## Au5Sn (R32), -0.75% uniaxial strain along [0001]
PBEsol results
average volume per atom: 17.8 Å³ per atom
lab value: unstrained Au5Sn (R32): volume 17.88 Å³/atom (diffraction)